Computed values

Compound	Space group	Case	Theory	Remark	Result	expt.
NiNbTi	#46	-	HSE06	-	theoretical VBM–CBM gap 0.0 eV	-
GaIn$_{4}$N$_{5}$	#166	-	r2SCAN	-	effective mass of electrons 0.10 m_0	-
Mg2PtAg	P4/mmm	-	HISS+SOC	doubtful	density of states within about 0.2 eV of the Fermi energy 0.273 states/eV per atom	-
PbFe$_{2}$Ba$_{3}$S$_{9}$	#164	-	r2SCAN-L	-	net magnetic moment μ 0.4 μB/atom	-
Nb3CON	Imm2	-	MACE-MPA-0 (machine-learned potential)	doubtful: it relaxed to a cell whose proportions differ from the given one's by over 8%	V/N 12 A^3/atom	-
W3Ta	P4/mmm	-	PET-OMAD-S (machine-learned potential)	-	Voigt–Reuss–Hill shear modulus 99.87 GPa; E$_{VRH}$ 266.3 GPa; C11 398.3 GPa; C12 197.6 GPa; C13 200.8 GPa; C33 398.9 GPa	-
MoRbSO$_{6}$	#149	-	HSE06	-	net magnetic moment μ 0.1 μB/atom	-
PbNa$_{2}$GeTeSe$_{3}$	#8	-	r2SCAN	-	direction-averaged optical dielectric constant 8.237; static refractive index n(0) averaged over directions 2.870	-
Al$_{5}$In$_{2}$N$_{4}$As$_{3}$	#160	-	HSE06	-	V/N 16 A^3/atom	-
LiKRbAs	#11	-	HSE06	-	theoretical min. direct gap 1.444 eV; Voigt–Reuss–Hill shear modulus 8.37 GPa; E$_{VRH}$ 21.46 GPa; VRH Poisson's ratio 0.283; speed of sound (longitudinal, polycrystalline) 3.222 km s⁻¹; transverse sound velocity v$_{t}$ of the polycrystalline aggregate 1.773 km s⁻¹	-
InGa3N4	P-43m	+1% uniaxial strain along [110]	LDA	-	theoretical min. direct gap 1.044 eV	In0.25Ga0.75N (alloy, wurtzite, P63mc): band gap 2.71 eV (film, spectroscopic ellipsometry)
CaF2-type NiSi$_{2}$	-	+1% biaxial strain in the (001) plane	LDA	-	theoretical VBM–CBM gap 0.0 eV	-